Crystal  Symmetry  System  experimental value  Theory  Remark  Result
B1 LiCl  -  -  shear modulus 19.23 GPa (rock salt, 295 K, Hill average of single-crystal constants, ultrasonic pulse), Young's modulus 47.97 GPa (NaCl structure, polycrystal, 298 K, Voigt-Reuss-Hill average of single-crystal constants, from single-crystal elastic constants), C11 49.4 GPa (single crystal, 300 K), C12 23.1 GPa (single crystal, 300 K), C44 24.6 GPa (NaCl structure, single crystal, 298 K, adiabatic, ultrasonic)  DFT-PBE  -  G$_{VRH}$ 20.27 GPa; Young's modulus (Voigt–Reuss–Hill average) 50.17 GPa; stiffness matrix element C11 51.68 GPa; stiffness matrix element C12 21.91 GPa; stiffness matrix element C44 24.93 GPa
MnSe  No. 166  (11$\bar{2}$0) in-plane biaxial strain of +2%  unstrained MnSe (Fm-3m): density 5.55 g/cm³ (288 K)  DFT-PBEsol  -  c 9.323 Å; density 5.845 g/cm3; average nearest-neighbor distance 2.655 Å; min. Mn–1NN distance 2.655 Å; first-shell Mn bond distance (max.) 2.700 Å; (11$\bar{2}$0) out-of-plane strain -1.477 %
Nb2ZrRe  P2/m  -  -  DFT-r2SCAN  doubtful: it includes the strain energy of another functional's geometry  formation energy per atom -0.08 eV/atom
Al$_5$Cu$_3$Pt$_2$  No. 123  (001) in-plane biaxial strain of +0.75%  -  PET-OMat-S (machine-learned potential)  -  average volume per atom 14.1 Å3/atom
NbFeSn$_2$O$_6$  No. 123  -  -  DFT-PBE  -  electronic DOS in a window of about ±0.2 eV centered on the Fermi energy 0.344 states/eV per atom; spin polarization near the Fermi level -61.67 %; maximum site-projected spin moment 2.360 Bohr magnetons
ZnCd$_2$S$_3$  No. 156  lattice fixed to that of Cd$_2$ZnSe$_3$  -  DFT-PBE  -  average nearest-neighbor distance 2.569 Å; average S-site bond length (4 nearest neighbors) 2.621 Å
ordered In$_{0.375}$Al$_{0.625}$N  No. 156  -  -  PET-OMat-S (machine-learned potential)  -  average volume per atom 12.6 Å3/atom
AlInAsSb  No. 156  -  -  WC  -  theoretical E$_{gap}$ 0.00 eV
ordered MnSe$_{0.75}$Te$_{0.25}$  -  ultrathin sheet, uniaxial Δa/a$_0$ = +0.75%, with a the shortest lattice vector  -  WC  doubtful  work function φ 4.07 eV
CuNi  No. 65  -  -  DFT-PBEsol  -  formation energy per atom 0.07 eV/atom
zinc-blende BN  -  uniaxially strained by +1.5% along [111]  -  DFT-PBEsol  -  energy difference ΔE with respect to the unstrained lattice 3.566 meV/atom; uniaxial normal stress (compression negative) 14.14 GPa
ordered Mg$_{0.5}$Zn$_{0.5}$O  No. 25  -  -  DFT-PBEsol  -  average volume per atom 11.9 Å3/atom
SnZrPb$_2$O$_6$  No. 123  -  -  DFT-PBE  -  formation energy per atom -1.90 eV/atom
FeCuSeTe  No. 25  -  -  DFT-r2SCAN  -  maximum site-projected spin moment 3.227 Bohr magnetons
Cs$_2$SeBrF$_6$  No. 225  -  -  PET-MAD-S 1.6 (machine-learned potential)  -  lowest optical-branch frequency at the BZ center (negative for an imaginary mode) -38.11 cm-1
FeNaKF$_4$  No. 107  pressurized to 12 GPa  -  vdW-DF2  -  magnetic moment per atom 0.00 μB per atom
SnGe7  P3m1  -  -  DFT-PBEsol  -  formation energy per atom 0.04 eV/atom
AlCuRbN$_2$  No. 115  -  -  PW91  doubtful: the run may have ended in a false, metastable or unconverged electronic or spin state  electronic DOS in a window of about ±0.2 eV centered on the Fermi energy 0.694 states/eV per atom; maximum site-projected spin moment 0.000 Bohr magnetons
zinc-blende GaSb  -  pressurized to 2 GPa  -  PBE+D3  doubtful: it includes the strain energy of another functional's geometry  H − H$_{WZ}$ -13.21 meV/atom
YAl$_5$N$_6$  No. 123  -  -  PET-OMAD-S (machine-learned potential)  -  average volume per atom 9.6 Å3/atom
PbBaN$_2$C$_2$S$_2$Cl$_2$  No. 6  uniaxially strained by -2.4% along [010]  -  DFT-PBEsol  doubtful  hole conductivity effective mass (directional harmonic mean) 0.974 m_0
Sn$_2$Ag$_3$Cu$_3$  No. 99  pressurized to 10 GPa  -  RPBE  -  electronic DOS in a window of about ±0.2 eV centered on the Fermi energy 0.288 states/eV per atom
bcc Fe  -  uniaxially strained by -2.4% along [001]  unstrained Fe (Im-3m): volume 11.76 Å³/atom (298 K, diffraction)  EAM (force field)  -  average volume per atom 11.6 Å3/atom
Co$_3$Cu$_5$  No. 229  -  -  DFT (LDA)  -  theoretical E$_{gap}$ 0.00 eV